Task: estimate the DFT-PBE result for Cd2AsCl [P3m1, trigonal].
Answer: V/N 31.2 Å3/atom

Task: estimate the DFT-PBEsol result for BeTeO4 [I-4] (remark: without LO-TO splitting).
Answer: highest Γ-point phonon frequency 810 cm⁻¹

Experiment gives ZnO (F-43m) a band gap of 3.27 eV (zinc blende).
Q: What does DFT (LDA) give for zinc(II) oxide [F-43m, cubic]?
A: The calculated E_gap is 0.64 eV.

When unstrained In3PAs2 (alloy, F-43m) is measured, the band gap is 0.7 eV (0 K, transmission edge and photoluminescence).
Task: estimate the DFT-HSE06 result for In3PAs2 [Pmm2, orthorhombic] (-1% (001) biaxial strain).
Answer: calculated lowest direct band-gap energy E_dir 0.678 eV

Task: estimate the DFT-r2SCAN result for VNbO4 [Cmmm] (spins alternating (010) planes).
Answer: net magnetization 0.00 μB per atom

Task: estimate the DFT-PBEsol result for Sc3InN4 [R-3m] (at 10 GPa).
Answer: calculated E_gap 0.53 eV

Task: estimate the PBE+D3(BJ) result for SnMoS2Se2 [P3m1] (-1.6% biaxial strain in the (0001) plane).
Answer: a 3.378 Å

Task: estimate the MACE-MPA-0 (machine-learned potential) result for TaSiC2 [P6_3mc, hexagonal].
Answer: V/N 12.5 Å3/atom

As measured, InP (P63mc) has a band gap of 1.42 eV (nanostructure, 300 K, photoluminescence).
Q: What does DFT-PBEsol give for indium(III) phosphide [P6_3mc, hexagonal] (at the lattice parameters of InAs) (remark: doubtful: the gap is so narrow that the bands may be crossed or inverted)?
A: The calculated E_gap is 0.09 eV.

Q: What does DFT-PBEsol give for Ga3AsP2O12 [C2, monoclinic] (+1.6% biaxial strain parallel to (001), zero out-of-plane strain) (remark: doubtful)?
A: The hole conductivity effective mass (directional harmonic mean) is 3.803 mₑ.

Task: estimate the DFT-PBE result for SnZr2GeO8 [Pmm2, orthorhombic] (remark: doubtful: it includes the strain energy of another functional's geometry).
Answer: enthalpy of formation -2.35 eV atom⁻¹

Q: What does DFT-PBEsol give for Rb2Ca2AsSb [P4mm] (+1% biaxial strain in the (001) plane)?
A: The strain energy per atom is 0.725 meV atom⁻¹ and the average in-plane stress (σ_xx + σ_yy)/2 (tensile > 0) is 0.338 GPa.

Q: What does DFT-PBE give for NdCoSi4 (neodymium cobalt silicide) [Cmmm, orthorhombic]?
A: The enthalpy of formation is -0.18 eV atom⁻¹.

Task: estimate the PET-OMAD-S (machine-learned potential) result for Ti3V2N5 (titanium vanadium nitride) [R-3m, rhombohedral] (ε_[0001] = +2%, uniaxial).
Answer: strain energy per atom 3.170 meV atom⁻¹ and axial stress under uniaxial loading (tensile positive) 5.731 GPa

Task: estimate the DFT-PBEsol result for FeIn2S4 [Fd-3m] (spins ferromagnetic).
Answer: V/N 20.7 Å3/atom

When unstrained LaIrIn5 (P4/mmm) is measured, a = 4.69 Å (single crystal, single-crystal X-ray diffraction).
Task: estimate the DFT-PBEsol result for LaIrIn5 [P4/mmm] (-0.8% biaxial strain in the (001) plane).
Answer: a 4.642 Å, unit-cell parameter c 7.584 Å, calculated density 9.197 g/cm³, mean distance to the closest neighbouring atom 2.901 Å, shortest La nearest-neighbour distance 3.280 Å and longest La bond length in the first coordination shell 3.283 Å

Q: What does vdW-DF give for Sc3RuC4 (scandium ruthenium carbide) [Immm, orthorhombic]?
A: The D(E) averaged from about 0.2 eV below to about 0.2 eV above E_F is 0.345 states/eV per atom.

Task: estimate the DFT-PBEsol result for AlBN2 [P3m1, trigonal] (+1.5% (0001) biaxial strain).
Answer: a 2.894 Å, unit-cell parameter c 4.640 Å, calculated density 3.247 g/cm³, mean distance to the closest neighbouring atom 1.650 Å, shortest B nearest-neighbour distance 1.517 Å and longest B bond length in the first coordination shell 1.517 Å

Task: estimate the DFT-PBEsol result for GaAlAs2 (gallium aluminum arsenide) [P3m1, trigonal].
Answer: electron band mass 0.09 mₑ

Task: estimate the DFT-PBE result for CsKAu2 [P4/mmm] (on the lattice of CsRbAu2).
Answer: mean distance to the closest neighbouring atom 3.642 Å and mean distance between the potassium site and the 8 closest atoms 3.566 Å

Q: What does vdW-DF-C09 give for Bi2FeAlO6 (bismuth iron aluminum oxide) [R3, rhombohedral]?
A: The net magnetization is 0.50 μB per atom.

Task: estimate the r2SCAN+D3(BJ) result for Mo2SSe2Te [P2_1/m, monoclinic] (+2.4% (001) biaxial strain).
Answer: electron band mass 0.69 mₑ

As measured, W2C (phase not stated) has a Debye temperature of 330 K.
Q: What does PET-OMAD-S (machine-learned potential) give for W2C [P-31m]?
A: The Debye temperature from elastic constants is 405.2 K.

Task: estimate the DFT-PBEsol result for Co2Ni2Al3 [R-3m] (-1.2% biaxial strain in the (0001) plane) (remark: doubtful).
Answer: unit-cell parameter c 41.97 Å and shortest Co nearest-neighbour distance 2.447 Å

Q: What does DFT-PBEsol give for β-lithium aluminide?
A: The bulk modulus B is 50 GPa.

Measurements on unstrained HfO2 (P21/c) find a volume of 11.53 Å³/atom (diffraction).
Q: What does DFT-PBEsol give for monoclinic hafnium dioxide (-0.5% (100) biaxial strain)?
A: The V/N is 11.3 Å3/atom.

Task: estimate the DFT-PBEsol result for MgCdZn2O4 (magnesium cadmium zinc oxide) [P3m1, trigonal] (ε_[1-100] = -3%, uniaxial).
Answer: V/N 12.8 Å3/atom

Q: What does PBE+U give for LiCoOSe [R3m, rhombohedral] (at 4.5 gigapascals)?
A: The calculated lowest direct band-gap energy E_dir is 1.827 eV.

In the lab, BaSi2 (P6/mmm) at ambient pressure shows a volume of 26.87 Å³/atom (diffraction).
Q: What does DFT-PBEsol give for barium silicide [P6/mmm, hexagonal] (at 1 gigapascals)?
A: The V/N is 23.7 Å3/atom.

Q: What does DFT-PBE give for MoCu intermetallic [P4/mmm, tetragonal]?
A: The V/N is 13.9 Å3/atom.

Task: estimate the DFT (LDA) result for BeCd4Zn3Te8 [Pm] (+2% biaxial strain in the (100) plane).
Answer: V/N 29.7 Å3/atom

Q: What does DFT-HSE06 give for PbZrS3 [Pnma] (-3.6% biaxial strain in the (010) plane)?
A: The calculated E_gap is 2.03 eV.